Q: What does r²SCAN give for trigonal InGe2 (P-3)?
A: The mean atomic volume is 25.3 Å³ per atom.

Task: estimate the r2SCAN+rVV10 result for NiCoMnMo4B7N7Se2S6Cl6 (P-3).
Answer: ρ_calc 3.78 g/cm³, E_hull (compound itself excluded from the hull) 30 meV atom⁻¹ and energy of cohesion 5.38 eV/atom

Q: What does r²SCAN give for hexagonal Hf2TaC2N (P6_3/mmc)?
A: The magnetic moment is 0.00 μB/atom.

Task: estimate the r²SCAN result for hexagonal Mn5Si3 (element: N).
Answer: average binding energy per N atom in the voids -0.08 eV, volume increase of the N-filled structure relative to the unfilled host 2.5 %, energy above competing phases after full N insertion 189 meV atom⁻¹ and magnitude of the volume change per added N atom 2.6 Å^3

Q: What does r2SCAN+rVV10 give for rhombohedral La3NbS5 (R-3)?
A: The mean atomic volume is 25.8 Å³ per atom.

Q: What does r2SCAN+rVV10 give for trigonal MgCu2As2 (P-3m1)?
A: The magnetic moment is 0.00 μB/atom.

Task: estimate the r2SCAN+rVV10 result for rhombohedral Y4CN2 (R-3m).
Answer: ρ_calc 5.17 g/cm³, E_hull (compound itself excluded from the hull) 67 meV atom⁻¹, energy of cohesion 6.23 eV/atom and electronic DOS g(EF) 0.19 per eV per atom

Task: estimate the r²SCAN result for triclinic Ni5Pt6 (P1).
Answer: formation energy per atom -0.08 eV/atom

Q: What does r2SCAN+U give for orthorhombic Cu3PdO4 (Cmmm)?
A: The ρ_calc is 6.67 g/cm³.

Q: What does r²SCAN give for monoclinic BaIn2ZrSe6 (C2/m)?
A: The ρ_calc is 4.92 g/cm³, the E_hull (compound itself excluded from the hull) is 92 meV atom⁻¹ and the energy of cohesion is 4.04 eV/atom.

Q: What does r²SCAN give for the rhombohedral lead nickelate(0001) surface (R3c)?
A: The surface energy is 0.84 J m⁻².

Q: What does r2SCAN+rVV10 give for monoclinic ZrMoO5 (P2_1/c)?
A: The formation energy per atom is -2.75 eV/atom.

Q: What does r²SCAN give for TaCo4Ge4 (P21/m)?
A: The ρ_calc is 9.77 g/cm³, the E_hull (compound itself excluded from the hull) is 100 meV atom⁻¹, the energy of cohesion is 4.84 eV/atom and the electronic DOS g(EF) is 0.40 per eV per atom.

Q: What does r²SCAN give for monoclinic Ga6B (C2/m)?
A: The magnetic moment is 0.00 μB/atom.

Task: estimate the r²SCAN result for CaCu5-type YFe5.
Answer: bulk elastic modulus 119 GPa

Task: estimate the G₀W₀@r2SCAN result for w-boron nitride (P6_3mc).
Answer: calculated lowest direct G₀W₀ quasiparticle gap including SOC 10.97 eV and lowest direct bandgap relative to the fundamental bandgap (one-shot GW with spin-orbit interaction) 3.62 eV

Q: What does r2SCAN+U give for FeIn2VO6 (Pca21)?
A: The calculated Eg is 0.48 eV.

Q: What does r²SCAN give for Ni6Pd8In (Cmmm)?
A: The calculated Eg is 0.00 eV.

Q: What does HSE06 give for orthorhombic Al4GeO8 (Cmm2)?
A: The magnetic moment is 0.00 μB/atom.

Task: estimate the r2SCAN+rVV10 result for monoclinic MoNi2ZnP3 (P2_1/m).
Answer: mean atomic volume 13.6 Å³ per atom

Q: What does r2SCAN+rVV10 give for orthorhombic YBiIn2O6 (Ibca)?
A: The formation energy per atom is -2.20 eV/atom.

Q: What does r2SCAN+U+rVV10 give for orthorhombic Co(CO3)F (Pnma)?
A: The ρ_calc is 3.78 g/cm³ and the E_hull (compound itself excluded from the hull) is 60 meV atom⁻¹.

Task: estimate the r2SCAN+U result for Li2NiO2 (Cmc21).
Answer: bulk elastic modulus 108 GPa

Task: estimate the r2SCAN+DMFT at 600 K with a fixed double counting, paramagnetic result for TiCrMnC (P4/mmm) (double counting: fixed, bands: r2scan, kelvin: 600).
Answer: gap in the paramagnetic DMFT spectral function 0.0 eV, DMFT mass renormalization 1.46, Sommerfeld constant per formula unit calculated within DMFT 11.8 mJ/(mol K²), largest long-lived local moment along one axis in paramagnetic DMFT 0.59 μ_B and largest DMFT instantaneous on-site magnetic moment (z component) 2.00 μ_B

Q: What does r2SCAN+rVV10 give for the trigonal silicon(IV) oxide(10-11) surface (P3_121)?
A: The valence band maximum below the vacuum level is 8.34 eV.
Measurements on SiO2 (amorphous) find an ionisation energy of 9.4 eV.

Q: What does HSE06 give for tetragonal LiCd2GaTe4 (I-42m)?
A: The calculated Eg^dir is 2.08 eV and the ρ_calc is 5.16 g/cm³.

Q: What does HSE06 give for trigonal InGeRuO6 (P312)?
A: The calculated Eg^dir is 2.25 eV.

Task: estimate the r2SCAN+rVV10 result for rhombohedral Ge2TeSe (R-3m).
Answer: bulk elastic modulus 59 GPa
Experiment gives Ge2TeSe (alloy, R3m) a bulk modulus of 43 GPa (synchrotron powder XRD in a diamond anvil cell).

Task: estimate the r²SCAN result for orthorhombic CaAg4O3 (Ima2).
Answer: ρ_calc 7.04 g/cm³, E_hull (compound itself excluded from the hull) 15 meV atom⁻¹ and energy of cohesion 3.68 eV/atom

Q: What does r2SCAN+rVV10 give for monoclinic La2SnO4 (P2_1)?
A: The formation energy per atom is -3.04 eV/atom.

Q: What does r²SCAN give for the (110) surface of Ga8As7N (F-43m)?
A: The surface energy is 0.58 J m⁻².

Q: What does r²SCAN give for trigonal SnSbTe (P-3m1)?
A: The formation energy per atom is -0.17 eV/atom.